Simulation summary

| Formula | Symmetry | Case | Method | Result | expt. |
|---|---|---|---|---|---|
| MoO5Sr2 | I4mm, tetragonal | - | AM05 | formation energy from the elements -2.6 eV per atom | - |
| Co4Ru5 | I4/mmm, tetragonal | +2% [110] uniaxial strain | PET-MAD-S 1.6 (machine-learned potential) | strain energy E_s 4.324 meV per atom; uniaxial normal stress (compression negative) 5.832 GPa | - |
| ZrGeO4 | P-4m2 | - | r2SCAN | atomic volume 11 Å³ per atom | ZrGeO4 (I41/a): volume = 10.41 Å³/atom (diffraction) |
| BaIrIn2 | Cmcm | at 3 GPa | WC | density of states within about 0.2 eV of the Fermi energy 0.468 states/eV per atom | - |